Calculated properties

Calculations on L12 LaSn3 (space group Pm-3m) with rev-vdW-DF2 yield an incompressibility of 53 GPa. In the lab, it shows a bulk modulus of 51.5 GPa (295 K, from elastic constants of the neutron phonon dispersion).
Calculations on LiMn₆In₃Sb₃ (space group #187) with SevenNet-0 (machine-learned potential) yield an incompressibility of 64 GPa.
With PET-OMat-S (machine-learned potential), we obtain for Ti3NbNi2Al6 (space group P2/m) an incompressibility of 127 GPa.
Calculations on Ba₂ZrSnO₆ (space group #123) with DFT-PBEsol yield an incompressibility of 158 GPa.
With DFT-r2SCAN, we obtain for ZnScAlO₄ (space group #74) (on the lattice of ZnGaAlO4) an incompressibility of 248 GPa.
Calculations on InGaAlSb₃ (space group #156) with PET-OMat-S (machine-learned potential) yield an incompressibility of 42 GPa.
With Stillinger-Weber (force field), we obtain for Hg₃Zn₃S₅Te (space group #156) an incompressibility of 88 GPa.
Calculations on Cd4Zn2S3Se3 (space group P3m1) with Stillinger-Weber (force field) yield an incompressibility of 65 GPa.
Calculations on Ir with DFT-PBE yield an incompressibility of 348 GPa. In experiments on Ir (Fm-3m), the bulk modulus is 371 GPa (polycrystal, 298 K).
With DFT-PBE, we obtain for marcasite-type FeSe₂ (space group #58) an incompressibility of 120 GPa. Experimentally, FeSe2 (Pnnm) has a bulk modulus of 114.1 GPa (marcasite-type orthorhombic, single crystal, 300 K, single-crystal X-ray microdiffraction in diamond anvil cell).
Calculations on TaCrN₂ (space group #44) with PET-OMat-S (machine-learned potential) yield an incompressibility of 353 GPa.
Calculations on LaB₆ (space group #221) with DFT-PBE yield an incompressibility of 174 GPa. As measured, it has a bulk modulus of 163.2 GPa (single crystal, 300 K, from measured elastic constants, sound velocity).
Calculations on NbP (space group #225) with DFT-PBE yield an incompressibility of 172 GPa. In experiments on NbP (I41md), the bulk modulus is 207 GPa (synchrotron XRD in a diamond anvil cell).
Calculations on Au with DFT-PBEsol yield an incompressibility of 175 GPa. When Au (Fm-3m) is measured, the bulk modulus is 173.2 GPa (300 K).
Calculations on HfCrN₂ (space group #164) with PET-OMat-S (machine-learned potential) yield an incompressibility of 223 GPa.
Calculations on Ba₂RuNbO₆ (space group #225) with MACE-MPA-0 (machine-learned potential) yield an incompressibility of 157 GPa.
With PET-MAD-S 1.6 (machine-learned potential), we obtain for C15 LaPt₂ an incompressibility of 128 GPa.
Calculations on Ru (space group Fm-3m) with SevenNet-0 (machine-learned potential) yield an incompressibility of 273 GPa. In the lab, Ru (P63/mmc) shows a bulk modulus of 320.8 GPa (298 K, isothermal).
With SevenNet-0 (machine-learned potential), we obtain for TaZrW₂ (space group #10) an incompressibility of 181 GPa.
With PBE+D3, we obtain for InTe (space group #12) (remark: doubtful: it relaxed to a cell whose proportions differ from the given one's by over 8%) an incompressibility of 24 GPa. Experimentally, InTe (I4/mcm) has a bulk modulus of 28.7 GPa (high-pressure diffraction).
Calculations on ordered AlP₀.₅As₀.₅ (space group #115) with GFN1-xTB (tight binding) yield an incompressibility of 69 GPa.
With PET-OMat-S (machine-learned potential), we obtain for Ta₂Mo₂GeSi₇ (space group #44) an incompressibility of 182 GPa.
With PET-OMAD-S (machine-learned potential), we obtain for ordered Ta₀.₈Nb₀.₂C (space group #139) an incompressibility of 301 GPa.
Calculations on YScIn₂N₄ (space group #166) with MACE-MPA-0 (machine-learned potential) yield an incompressibility of 136 GPa.